Computed values

Rb3BiBr6 (R3) was studied in r²SCAN+rVV10, where its energy of formation equals -1.53 eV/atom. NaFe2O3 (C2/m) was studied in r²SCAN+U, where its net moment equals 0.17 μB/atom. delafossite LuAgO2 (R-3m) was studied in r²SCAN, where its energy of formation equals -2.47 eV/atom. Within r²SCAN+rVV10, Na3CuZn2As3 (P-62m) is found to have a volume of 21.2 Å³/atom. CsLuTe2 (I4/mcm) was studied in r²SCAN+rVV10, where its energy of formation equals -1.41 eV/atom. Tl2CoI4 (P2_1) was studied in r²SCAN+U, where its volume equals 41.1 Å³/atom. Within GGA-PBE, Eu3(PO4)2 (R-3m) is found to have an energy of formation of -2.79 eV/atom. Sc2FeCo3 (R-3m) was studied in GGA-PBE, where its density equals 6.44 g/cm³, its energy above competing phases equals -7 meV/atom, its cohesive energy equals 5.05 eV/atom and its states at Fermi level equals 0.87 per eV per atom. Within GGA-PBE, Nb2C (P-3m1) is found to have a net moment of 0.00 μB/atom. Within HSE, Sm2MnTcO6 (P21/c) (remark: 4f moments left out) is found to have a net moment of 0.20 μB/atom. KMnSe2 (C2/c) was studied in GGA-PBE, where its energy of formation equals -0.79 eV/atom. Within r²SCAN+rVV10, BiTe2Br4 (P-1) is found to have a mass that the first step gives off as Br of 10.2 %. Within r²SCAN, ReMn (Pnma) (no spin) is found to have a density of 15.82 g/cm³, a cohesive energy of 5.10 eV/atom and a states at Fermi level of 1.033 per eV per atom. GdMg4Pd5 (P4/m) was studied in r²SCAN, where its density equals 7.64 g/cm³, its energy above competing phases equals 38 meV/atom, its cohesive energy equals 3.84 eV/atom and its states at Fermi level equals 0.39 per eV per atom. Zr2VI6 (R-3m) was studied in r²SCAN+rVV10, where its largest atomic moment equals 2.58 μB, its magnetisation equals 0.00 T and its lead of parallel spins over the best other order equals -54 meV per magnetic atom. K2LiCuF6 (Fm-3m) was studied in r²SCAN, where its energy of formation equals -2.63 eV/atom. LaSn (P4/mmm) was studied in GGA-PBE, where its net moment equals 0.00 μB/atom. Within HSEsol, KCdP (P4/nmm) is found to have a calculated band gap of 1.24 eV. Within r²SCAN, SmAu2Ge2 (P2_1/m) (remark: 4f moments left out) is found to have a net moment of 0.00 μB/atom. ThCI (C2/m) was studied in r²SCAN+rVV10, where its volume equals 26.7 Å³/atom. Within HSEsol, BiSbBr2 (C2/m) is found to have a calculated band gap of 1.05 eV. Within GGA-PBE, Sr3BiI3 (Pm-3m) is found to have a net moment of 0.00 μB/atom. magnesium silicofluoride (P312) was studied in r²SCAN0, where its calculated least direct gap equals 11.94 eV, its density equals 2.68 g/cm³ and its energy above competing phases equals 107 meV/atom. europium orthoniobate (P2/c) was studied in r²SCAN, where its density equals 6.74 g/cm³, its energy above competing phases equals -86 meV/atom and its cohesive energy equals 6.48 eV/atom. TlCd2GaTe4 (Ama2) was studied in r²SCAN, where its volume equals 34.8 Å³/atom. Within r²SCAN0, Rb2BaCl4 (I-42d) is found to have a net moment of 0.00 μB/atom. ordered Na3Ta0.5Nb0.5Se4 (P-4) was studied in HSE, where its net moment equals 0.00 μB/atom. potassium zirconium fluoride (C2/c) was studied in HSE, where its calculated band gap equals 8.00 eV. HfVN (P4/nmm) was studied in r²SCAN, where its net moment equals 0.00 μB/atom. Pb2MgTeO6 (R3) was studied in r²SCAN, where its volume equals 12.8 Å³/atom. In the lab, Pb2MgTeO6 (Fm-3m) shows a volume of 12.79 Å³/atom (diffraction). Within r²SCAN, ZrVGe (I4/mmm) is found to have a density of 6.94 g/cm³, a cohesive energy of 5.50 eV/atom and a states at Fermi level of 0.338 per eV per atom. Within GGA-PBE, Fe2CoB (I-4) is found to have a net moment of 1.33 μB/atom.